According to r2SCAN, TlCdF3 in Pm-3m has a heat of formation of -2.3 eV per atom. At the r2SCAN level, YScS2 in P-6m2 shows a heat of formation of -2.2 eV per atom. According to r²SCAN+rVV10, KSr2TaO5 in #71 has a heat of formation of -3.0 eV per atom. According to PBEsol, Mg2AuSn2 in #115 has a heat of formation of -0.2 eV per atom. According to r²SCAN+D4, Ag3IBr2Cl2 in #12 has a heat of formation of -0.4 eV per atom. At the r2SCAN level, ScCuZnAl in F-43m shows a heat of formation of -0.4 eV per atom. According to r2SCAN, PdAgH in #160 has a heat of formation of -0.1 eV per atom. At the r2SCAN level, SrRhH3 in #221 shows a heat of formation of -0.6 eV per atom. At the BEEF-vdW level, beta-ZrSi in Cmcm shows a heat of formation of -0.9 eV per atom. Measurements on ZrSi (phase not stated) find a formation enthalpy of -155 kJ/mol (298 K). At the r²SCAN+rVV10 level, PdGeSe in P21/c shows a heat of formation of -0.4 eV per atom. According to r²SCAN+rVV10, zinc-blende AlP has a heat of formation of -0.7 eV per atom. When AlP (F-43m) is measured, the formation enthalpy is -39.8 kcal/mol, or -0.863 eV/atom (298 K). According to r2SCAN, LiMgNb3O9 in P3c1 has a heat of formation of -2.9 eV per atom. According to r²SCAN+rVV10, Ba3B2Se6 in #167 has a heat of formation of -1.4 eV per atom. At the r2SCAN level, ordered PdGa0.5Al0.5 in #225 shows a heat of formation of -0.7 eV per atom. At the r²SCAN+rVV10 level, LiZnSb in F-43m shows a heat of formation of -0.4 eV per atom. According to PBE, LiCoTe2 in #164 has a heat of formation of -0.4 eV per atom. According to r²SCAN+rVV10, Hf2In3CCl2 in #164 has a heat of formation of -1.0 eV per atom. At the r2SCAN level, Cs3GaWO6 in #2 shows a heat of formation of -2.2 eV per atom. According to r2SCAN, YB2C2 in #127 has a heat of formation of -0.5 eV per atom. At the r²SCAN+rVV10 level, LiBe2O2 in #166 shows a heat of formation of -2.1 eV per atom. According to r2SCAN, K3BaMgSn in #129 has a heat of formation of -0.3 eV per atom. At the r2SCAN level, FeRhIr4 in C2/m shows a heat of formation of -0.1 eV per atom. At the r²SCAN+D4 level, ThTi2O6 in C2/m shows a heat of formation of -3.7 eV per atom. As measured, ThTi2O6 (C2/m) has a formation enthalpy of -3097 kJ/mol (298 K, oxide melt drop solution calorimetry). At the r²SCAN+rVV10 level, HfS2 in P63mc shows a heat of formation of -1.8 eV per atom. According to r2SCAN, HfCuSiAs in #129 has a heat of formation of -0.6 eV per atom. According to r2SCAN, Mg2Ir5B2As in #127 has a heat of formation of -0.5 eV per atom. According to r2SCAN, PbPoO3 in #161 has a heat of formation of -1.1 eV per atom. According to r²SCAN+D4, ordered Ga0.5Al0.5Cl2 in #88 has a heat of formation of -1.5 eV per atom. According to r2SCAN, LiNi3N in #63 has a heat of formation of 0.0 eV per atom. According to r2SCAN, HfAuAl in #216 has a heat of formation of -0.6 eV per atom. According to r2SCAN, Na4WO5 in #79 has a heat of formation of -2.1 eV per atom. At the r²SCAN+rVV10 level, CsCaI3 in #140 shows a heat of formation of -1.8 eV per atom.